DFT results

benitoite (BaTiSi₃O₉)
functional: SCAN
C33: 224 GPa
C44: 62.9 GPa
C66: 65.2 GPa

PbFeO(BO3) (space group Pnma)
functional: optB86b-vdW
C33: 148 GPa
C44: 65.5 GPa
C66: 31.6 GPa

orthorhombic CeRhAs (space group Pnma, No. 62)
functional: revPBE
C33: 189 GPa
C44: 26.6 GPa
C66: 33.8 GPa

chalcopyrite zinc germanium diarsenide (space group I4̄2d, No. 122)
functional: PBE+D3
C33: 101 GPa
C44: 51.8 GPa
C66: 50.9 GPa

chalcopyrite CuInSe2 (space group I-42d)
functional: r2SCAN
C33: 80.5 GPa
C44: 33.4 GPa
C66: 33.0 GPa

NaCl-type lithium iodide
functional: B3LYP
C33: 24.7 GPa
C44: 14.3 GPa
C66: 14.3 GPa
measured: C44 = 13.5 GPa (single crystal, 298 K)

EuIG (EuIG)
functional: r²SCAN+D4
C33: 258 GPa
C44: 69.0 GPa
C66: 69.0 GPa
measured: C44 = 76.2 GPa (garnet)

B3 aluminium arsenide
functional: r²SCAN+D4
C33: 118 GPa
C44: 58.8 GPa
C66: 58.8 GPa
measured: C44 = 59.5 GPa (zinc blende, 300 K)

chalcopyrite CdSnAs2 (space group I-42d)
functional: LAK
C33: 69.6 GPa
C44: 34.8 GPa
C66: 34.0 GPa

rhombohedral lanthanum aluminum oxide
functional: r²SCAN+rVV10
C33: 417 GPa
C44: 126 GPa
C66: 110 GPa
measured: C33 = 411 GPa (Brillouin scattering and ultrasound), C44 = 121 GPa (Brillouin scattering and ultrasound), C66 = 93 GPa (Brillouin scattering and ultrasound)

B1 rubidium chloride
functional: LDA
C33: 53.6 GPa
C44: 4.8 GPa
C66: 4.8 GPa
measured: C44 = 4.7 GPa (295 K)

BeAlSiO4(OH) (space group P21/c)
functional: r²SCAN+rVV10
C33: 329 GPa
C44: 110 GPa
C66: 82.6 GPa

PbHfO3 (space group Pbam)
functional: revTPSS
C33: 259 GPa
C44: 72.3 GPa
C66: 85.6 GPa

goslarite (ZnSO₄·7H₂O)
functional: vdW-DF-cx
C33: 36.4 GPa
C44: 12.2 GPa
C66: 19.1 GPa

bcc elemental potassium
functional: BEEF-vdW
C33: 4.2 GPa
C44: 2.6 GPa
C66: 2.6 GPa
measured: C44 = 1.88 GPa (single crystal)

BaMnF4 (space group Cmc21)
functional: vdW-DF2
C33: 65.8 GPa
C44: 17.3 GPa
C66: 20.8 GPa

chalcopyrite AgGaS2 (space group I-42d)
functional: rev-vdW-DF2
C33: 74.8 GPa
C44: 21.1 GPa
C66: 31.7 GPa
measured: C33 = 75.1 GPa (chalcopyrite), C44 = 24.1 GPa (chalcopyrite, Brillouin scattering), C66 = 30.8 GPa (chalcopyrite, Brillouin scattering)

trigonal lithium strontium hexafluoroaluminate (LiSrAlF₆) (space group P3̄1c, No. 163)
functional: r²SCAN0
C33: 110 GPa
C44: 47.7 GPa
C66: 34.0 GPa

delafossite palladium cobalt oxide (space group R3̄m, No. 166)
functional: LDA
C33: 631 GPa
C44: 66.3 GPa
C66: 106 GPa

CuMnO2 (space group C2/m)
functional: optB86b-vdW
C33: 370 GPa
C44: 28.1 GPa
C66: 39.5 GPa

hexagonal Ti₂CS (space group P6₃/mmc, No. 194)
functional: vdW-DF2
C33: 311 GPa
C44: 122 GPa
C66: 102 GPa

cubic lutetium(III) oxide (Lu₂O₃) (space group Ia3̄, No. 206)
functional: HSE06
C33: 245 GPa
C44: 83.6 GPa
C66: 83.6 GPa

rutile ZnF2 (space group P42/mnm)
functional: HSEsol
C33: 215 GPa
C44: 39.5 GPa
C66: 89.2 GPa
measured: C33 = 192.2 GPa, C44 = 39.5 GPa, C66 = 80.7 GPa

β-gallium monosulfide (space group P6₃/mmc, No. 194)
functional: PBEsol
C33: 10.9 GPa
C44: 3.9 GPa
C66: 41.5 GPa
measured: C33 = 36.4 GPa (β, neutron scattering), C44 = 8 GPa, C66 = 44.3 GPa (Brillouin scattering by Polian et al.)